{"compound": "SnC", "space_group": "Cm", "method": "PET-OMat-S (machine-learned potential)", "average volume per atom [Å^3/atom]": 17}
{"compound": "ordered AlP0.4As0.6", "space_group": "C2", "method": "r2SCAN+D3(BJ)-ATM", "calculated band gap E_g [eV]": 1.8}
{"compound": "CsSrH2F", "space_group": "P4/mmm", "method": "r2SCAN", "remark": "doubtful", "directionally averaged hole effective mass (harmonic mean) [m_0]": 0.775}
{"compound": "BP", "space_group": "P63/mmc", "method": "PET-OMAD-S (machine-learned potential)", "E_f [eV/atom]": 0.7, "observed": "BP (F-43m): formation enthalpy = -115 kJ/mol (give or take 0.024, from β-rhombohedral boron and white phosphorus, at 298 K, by fluorine combustion calorimetry)"}
{"compound": "MnFeO2", "space_group": "P4/mmm", "method": "HSE06", "remark": "doubtful: it includes the strain energy of another functional's geometry", "E_f [eV/atom]": -1.3}
{"compound": "Be5Zn", "space_group": "F-43m", "method": "PBEsol", "average volume per atom [Å^3/atom]": 9}
{"compound": "Cu2ZnPbS2Se2", "space_group": "Fmm2", "method": "optB88-vdW", "E_f [eV/atom]": -0.4}
{"compound": "DyVO4", "space_group": "I41/amd", "method": "TASK", "net spin moment [μB/atom]": 0.8}
{"compound": "Sn2Se", "space_group": "P63/mmc", "method": "r2SCAN", "remark": "doubtful", "N(E) within ~0.2 eV of E_F [states/eV per atom]": 0.414}
{"compound": "ordered Cu2Al0.5Ga0.5S3", "space_group": "Cm", "system": "-1.2% (001) biaxial strain", "method": "PET-OMAD-S (machine-learned potential)", "lowest q = 0 optical phonon frequency ν_opt (minus sign if imaginary) [cm-1]": 63.83}
{"compound": "ordered MgAs0.5P1.5", "space_group": "C2", "method": "r2SCAN", "E_f [eV/atom]": -0.5}
{"compound": "PoAlGaS4", "space_group": "I-4", "method": "r2SCAN", "calculated band gap E_g [eV]": 2.0}
{"compound": "SrC2-I", "method": "r2SCAN", "average volume per atom [Å^3/atom]": 19, "observed": "volume = 19.09 Å³/atom (diffraction)"}
{"compound": "Be4CdTe5", "space_group": "I-4m2", "system": "-1.6% uniaxial strain parallel to [001]", "method": "r2SCAN", "remark": "without LO-TO splitting", "highest optical phonon frequency at Γ [cm-1]": 512}
{"compound": "ordered Mg1.5Zn0.5SiO4", "space_group": "Cm", "method": "PBEsol", "ε(0)": 16}
{"compound": "Hf4InGa", "space_group": "C2/m", "method": "PBEsol", "N(E) within ~0.2 eV of E_F [states/eV per atom]": 0.598}